Benchmark for cubic Laves phase YbRh2

### Lattice constant a
| source | value | notes |
|---|---|---|
| lab | 7.432 Å | MgCu2 type (C15) |
| PBEsol | 7.408 Å | calculated |

### Volume
| source | value | notes |
|---|---|---|
| lab | 17.10 Å³/atom | diffraction |
| r2SCAN | 17.31 Å³/atom | calculated |